HISS predicts that Hg$_{4}$RhNi in I4/mmm, No. 139 has a calculated band gap E$_{g}$ of 0.00 eV.

HSE06 hybrid DFT gives HfSeH$_{2}$ in Pmn2$_{1}$, No. 31 ([100] axis strained uniaxially by +2%) a calculated band gap E$_{g}$ of 0.58 eV.

HISS predicts that moganite (silica) in C2/c, No. 15 (+0.5% (010) biaxial strain) has a calculated band gap E$_{g}$ of 8.84 eV. As measured, unstrained SiO2 (amorphous, fused silica) has a band gap of 9.0 eV (298 K).

r2SCAN meta-GGA predicts that NaLi$_{3}$Be$_{2}$Te$_{3}$S in Cm, No. 8 has a calculated band gap E$_{g}$ of 2.86 eV.

HSEsol+SOC gives HfInS in P4/nmm, No. 129 a calculated band gap E$_{g}$ of 0.00 eV.

HSE06 hybrid DFT predicts that monoclinic Cl1 N3 Pb1 in No. 11 (uniaxial [001] strain of +2.4%) has a calculated band gap E$_{g}$ of 3.82 eV.

WC predicts that LuNi$_{2}$P$_{2}$ in P$\bar{3}$m1, No. 164 has a calculated band gap E$_{g}$ of 0.00 eV.

DFT (PBEsol) predicts that CuVN$_{2}$ in R$\bar{3}$m, No. 166 has a calculated band gap E$_{g}$ of 0.00 eV.

HSE06 hybrid DFT predicts that CaCd$_{2}$Zn$_{2}$Te$_{5}$ in R3m, No. 160 has a calculated band gap E$_{g}$ of 1.57 eV.

GW (G0W0@PBEsol) predicts that post-perovskite calcium stannate ([100] axis strained uniaxially by +2%) has a calculated band gap E$_{g}$ of 3.99 eV. In the lab, unstrained CaSnO3 (Pnma) shows an optical gap of 4.44 eV (at an unstated temperature).

MS2 gives rutile SnO2 in P42/mnm a calculated band gap E$_{g}$ of 1.39 eV. When it is measured, the band gap is 3.7 eV (n-type).

HISS+SOC predicts that AuCd$_{5}$ in P$\bar{6}$2m, No. 189 has a calculated band gap E$_{g}$ of 0.00 eV.

HISS predicts that Ni$_{5}$BiTe$_{2}$ in I4/mmm, No. 139 has a calculated band gap E$_{g}$ of 0.00 eV.

HSE06 hybrid DFT gives YHfNO$_{2}$ in I2$_{1}$2$_{1}$2$_{1}$, No. 24 (in the unit cell of ScHfNO$_{2}$) a calculated band gap E$_{g}$ of 3.52 eV.

HISS predicts that BaTiMnAs$_{2}$O in Pmmm, No. 47 has a calculated band gap E$_{g}$ of 0.00 eV.

MS1 gives IrCuAl2 in Cmme a calculated band gap E$_{g}$ of 0.00 eV.